DFT results

Crystal	Space group	Theory	Volume [Å³/atom]	expt.
Rb₂AgFeCl₆	#225	r2SCAN+U+rVV10	26	-
KZnBr3·2H2O	P21/c	r²SCAN	19	-
MgPt₃B	#5	r²SCAN	14	-
K₄HgAs₂	#166	r2SCAN+rVV10	37	volume 37.93 Å³/atom (diffraction)
KNa₃Ag₂As₂	#6	r²SCAN	25	-
KF·2H₂O	#26	r2SCAN+rVV10	11	-
K₂Ti(BO₃)₂	#166	r²SCAN	12	-
CsNb₄Br₁₁	#51	r2SCAN+rVV10	27	volume 27.29 Å³/atom (diffraction)
ScIn₂CrS₆	#146	r²SCAN	21	-
Nb₂MoB₆	#191	r²SCAN	9	-
La₂Fe₁₂Si₇	#174	r²SCAN	14	-
InGa₂MoO₆	#15	r2SCAN+U	12	-
MgMn6Si6	P6/mmm	r²SCAN	13	-
Na3Sr2TcO6	C2/m	r²SCAN	14	-
K2Co(CO3)2·4H2O	P21/c	r2SCAN+U+rVV10	10	volume 10.35 Å³/atom (diffraction)
NICl	P21/c	r2SCAN+rVV10	32	-
C₁₂H₈N₂O₄Se	#15	r2SCAN+rVV10	10	-
Tb₁₂Os₅C₁₅	#189	r²SCAN	16	-
MnAu3Al	Cmcm	r²SCAN	16	-
Cs3AmF7	Cm	r²SCAN	23	-
Sr₃Ni₂PuO₉	#164	r2SCAN+U	13	-
Ca₃Cu₃Ga	#12	r²SCAN	22	-
MgMnGe₂O₆	#15	r2SCAN+U	11	-
AuAlS₂	#5	r²SCAN	23	-
K2U(PO4)2	P-3	r2SCAN+U	17	-
TaNbFe	Ima2	r²SCAN	16	-
ZnGa₂Te₃Se	#1	r2SCAN+rVV10	28	-
YSnBi₂	#123	r2SCAN+rVV10	29	-
Y4CuO7	C2/m	r2SCAN+U	13	-
CuZn₃	#25	r²SCAN	13	-
V₂FeNi₆	#12	r²SCAN	11	-
Sc3Te	P21/m	r²SCAN	24	-